We ran hybrid DFT (HSE06) on triclinic Pd5Br2Cl8 [#2] and found that its calculated Eg^dir is 2.05 eV. We ran DFT (r2SCAN) on orthorhombic PuCaF6 [#38] and found that its calculated Eg^dir is 1.39 eV. We ran HSEsol on RbCdSb [P4/nmm] and found that its calculated Eg^dir is 0.14 eV, its calculated density is 5.34 g/cm³ and its ΔE vs. competing phases is -110 meV atom⁻¹. We ran hybrid DFT (HSE06) on orthorhombic trisodium borate (Na3BO3) [#59] and found that its calculated Eg^dir is 4.49 eV, its calculated density is 2.39 g/cm³ and its ΔE vs. competing phases is 105 meV atom⁻¹. When α-CuAlBr4 [P-42c] is calculated with DFT-PBE, the calculated Eg^dir is 2.21 eV. As measured, it has an optical gap of 4.39 eV (powder, diffuse reflectance onset). When tetragonal ferrous fluoride (FeF2) [#122] is calculated with r²SCAN+U, the calculated Eg^dir is 2.62 eV. We ran hybrid DFT (HSE06) on orthorhombic GaScSr2O5 and found that its calculated Eg^dir is 4.50 eV. We ran hybrid DFT (HSE06) on cubic TiZnAc2O6 [#225] and found that its calculated Eg^dir is 4.92 eV.